Computed values

formula; symmetry; case; expt.; method; remark; result
cubic bismuth oxide; Fd-3m; -; -; LDA; -; wavenumber of the lowest-lying optical phonon at the Brillouin zone centre (negative if imaginary) 45.39 cm^-1
monoclinic Fe5CoNi4; P2/m; -0.5% biaxial strain in the (001) plane; -; PET-OMat-S (machine-learned potential); -; cell volume per atom 11.1 Å^3/atom
tetrataenite (NiFe); -; -; Fe0.5Ni0.5 (alloy, Fm-3m): ordered moment 2.54 μB (single crystal, for Fe, 300 K, disordered, neutron scattering); LDA; -; "DOS within ~0.2 eV of E_F 0.742 states/eV per atom; avg. Fermi velocity v_F 3.983 10⁵ m/s; spin polarization around the Fermi energy -4.89 %; largest atomic spin magnetic moment 2.334 Bohr magnetons"
hexagonal WMoRu6; P-6m2; -0.75% uniaxial strain along [1-100]; -; PBE; -; mean strain normal to the load axis 0.179 %
monoclinic manganese(II) chloride; C2/m; -; -; r²SCAN+rVV10; -; "Voigt–Reuss–Hill shear modulus 12.70 GPa; Young's modulus (Voigt–Reuss–Hill average) 32.47 GPa; largest atomic spin magnetic moment 4.438 Bohr magnetons; Poisson's ratio from the Hill-averaged bulk and shear moduli 0.278"
monoclinic Ni8GeSi3; Pm; -; -; PBEsol; -; cell volume per atom 10.8 Å^3/atom
hexagonal WReSe4; P-6m2; -; -; rev-vdW-DF2; -; E_f -0.31 eV atom⁻¹
NbW3S8; -; two-dimensional structure, -2.4% uniaxial strain along a shortest lattice vector; -; PBEsol; -; "DOS within ~0.2 eV of E_F 0.354 states/eV per atom; strain energy 8.124 meV per atom; 2D uniaxial stress σ (positive in tension) -3.477 N/m"
tetragonal PbBaZr2O6; P4/mmm; +2% uniaxial strain along [100]; -; PET-MAD-S 1.6 (machine-learned potential); -; "strain energy 4.703 meV per atom; longitudinal stress in uniaxial tension (+) or compression (−) 4.998 GPa"
MoS2; -; sheet, on the lattice of MoSe2; -; PBEsol; without LO-TO splitting; ω_max(Γ) 452 cm^-1
H3OF; -; sheet; -; WC; -; valence band maximum below the vacuum level 8.22 eV
CuPt-ordered In2PAs; R3m; +1% uniaxial strain along [0001]; -; GFN1-xTB (tight binding); -; "strain energy 0.580 meV per atom; longitudinal stress in uniaxial tension (+) or compression (−) 0.698 GPa"
In4S3Te3; C2/m; -; -; r²SCAN+rVV10; -; DOS within ~0.2 eV of E_F 0.107 states/eV per atom
hexagonal PtAu; P-6m2; +2.25% biaxial strain in the (0001) plane, other dimensions held; unstrained Au0.5Pt0.5 (alloy): band gap 0 eV (metallic, no gap); revPBE; -; calculated energy gap 0.00 eV
trigonal VAsBr; P3m1; -1% uniaxial strain along [1-100]; -; PBE+D3(BJ); -; "lattice constant a 3.308 Å; c-axis lattice parameter 6.068 Å; crystal density 5.910 g/cm3; average nearest-neighbor distance ⟨d_NN⟩ 2.497 Å; shortest As–neighbor distance in the first coordination shell 2.479 Å; largest As–ligand distance in the first coordination shell 2.481 Å"
tetragonal MgPbO2; P4/nmm; +1.6% uniaxial strain along [001]; -; HSE06@PBE; -; calculated minimum direct band gap 2.861 eV
tetragonal GeSi5N8; I-4; +1.5% uniaxial strain along [110], other dimensions held; -; LDA; doubtful; electron effective mass m* 0.61 m₀
orthorhombic TaNbP2; Pmm2; +1% uniaxial strain along [100]; -; r2SCAN; -; DOS within ~0.2 eV of E_F 0.162 states/eV per atom
rhombohedral Sc3YGaN5; R3m; -; -; PET-MAD-S 1.6 (machine-learned potential); -; E_f -1.72 eV atom⁻¹
cubic Tm4NiGa6Sn6; Im-3m; -; -; PBE; -; lattice constant a 9.061 Å
monoclinic GeSi2N4; Pm; -; -; HSE06@PBE; -; calculated energy gap 5.20 eV
rock-salt zirconium nitride; -; -; volume 11.99 Å³/atom (diffraction); PBE; -; cell volume per atom 12.3 Å^3/atom
rhombohedral Bi2TeI; R-3m; -1.2% biaxial strain in the (0001) plane; -; HSE06+D3(BJ); doubtful: the step to a band edge, which was taken from another method's bands, may not hold here; calculated energy gap 0.29 eV
Hf2N2ClBr; -; two-dimensional structure; -; PBEsol; doubtful; E_vac − E_CBM 4.10 eV